Experimentally, AgCuS (Pmc21) has a volume of 17.58 Å³/atom (13 K, diffraction). At the r²SCANh level, AgCuS in Pbcm shows a V/N of 19.7 Å³ per atom.